First-principles data

Formula & Space group & Case & Theory & Result & measured \\
\hline
rhombohedral TiGeO3 & R-3 & - & HSE06+D3 & atomic volume 13.4 A^3/atom & - \\
LiFeSi4O10 & P2/c & - & r²SCAN+U & shear modulus 36 GPa; Young modulus 85 GPa & - \\
tetragonal Mg4Pt2Ag & I4/mmm & - & r2SCAN & density 8.34 g cm⁻³; formation energy with respect to competing phases 52 meV atom⁻¹; E_coh per atom 3.61 eV atom⁻¹; D(EF) 0.33 per eV per atom & - \\
gamma-pentaniobium trisilicide(0001) surface & - & differently terminated & r2SCAN & γ_surf 2.07 J m-2 & - \\
tetragonal holmium oxytelluride & I4/mmm & - & r2SCAN & E_form -3.29 eV atom⁻¹ & - \\
BaLa3MgAlO8 & Pmc21 & - & HSE06 & net spin moment 0.00 μ_B/atom & - \\
pyrophanite (MnTiO3) & R-3 & - & r²SCAN+U & max. atomic moment 4.16 μB; volume magnetization μ0M 0.00 T; FM stabilisation energy against the most favourable competing order -28.5 meV per magnetic atom & ordered moment 4.529 μB (for Mn, 5 K, neutron powder diffraction) \\
orthorhombic Y2Co3Al9(1 0 0) surface & Cmcm & without spin polarization & r2SCAN & γ_surf 1.76 J m-2 & - \\
orthorhombic HgSbAs & I212121 & - & rev-vdW-DF2 & density 7.64 g cm⁻³; formation energy with respect to competing phases 89 meV atom⁻¹; D(EF) 0.18 per eV per atom & - \\
c-zirconium(IV) nitride & I-43d & - & r2SCAN & net spin moment 0.00 μ_B/atom & - \\
rhombohedral Ca3CoRhO6 & R-3c & - & r2SCAN & E_form -2.27 eV atom⁻¹ & - \\
triclinic Er2Cu(SO4)2(TeO3)2 & P-1 & - & r²SCAN+U & density 5.68 g cm⁻³; formation energy with respect to competing phases -12 meV atom⁻¹ & - \\
In2MoO4(TeO3)2 & P21/c & - & r2SCAN & net spin moment 0.00 μ_B/atom & - \\
monoclinic Ba3PbCl8 & Pm & - & G0W0 from HSE06 & minimum direct G0W0 band gap (HSE06 starting point) 6.64 eV; Eg^dir − Eg (HSE06+G0W0) 0.18 eV & - \\
Sr3PN & Pm-3m & - & r²SCAN+rVV10 & compression modulus 55 GPa & - \\
orthorhombic SrCaSi & Pnma & - & r²SCAN+rVV10 & shear modulus 26 GPa; Young modulus 63 GPa & - \\
orthorhombic Hg2ZnS3 & Cmc21 & - & DD-r²SCANH with spin-orbit coupling & theoretical bandgap energy 1.40 eV & - \\
hexagonal Fe5Ir & P-62m & double counting: fixed, bands: pbesol, kelvin: 600 & PBEsol+DMFT at 600 K with a fixed double counting & smaller of the magnetic-ion shares of the valence and conduction band edge states in DMFT, taken as 0 when no gap exists or a wide band sets it 0.00 %; mean persistent Fe moment (DMFT) 1.72 μB & - \\
Sc2Ti2O7 & C2/m & - & r2SCAN & shear modulus 51.6 GPa; Young modulus 139 GPa & - \\
Ca2ZrO4 & Pbam & - & r²SCAN+rVV10 & compression modulus 137 GPa & - \\
tetragonal silicon disulfide & - & - & diffusion Monte Carlo on cohesion (with LDA's fixed nodes) & DMC cohesive energy 4.24 eV atom⁻¹ & SiS2 (Ibam): cohesive energy 4.21 eV per atom (heats of formation) \\
monoclinic ZrSnO4(1 1 1) surface & P2/c & - & r2SCAN & γ_surf 1.31 J m-2 & - \\
MgSnP2 & I-42d & - & AFQMC on cohesion (with the RPA's size correction) & auxiliary-field QMC cohesive energy E_coh 3.429 eV atom⁻¹; correlation fraction of the cohesive energy (E_coh^corr/E_coh) 47 % & - \\
trigonal Bi4GeTe7 & P-3m1 & - & r²SCAN+rVV10 & shear modulus 21 GPa; Young modulus 51 GPa & - \\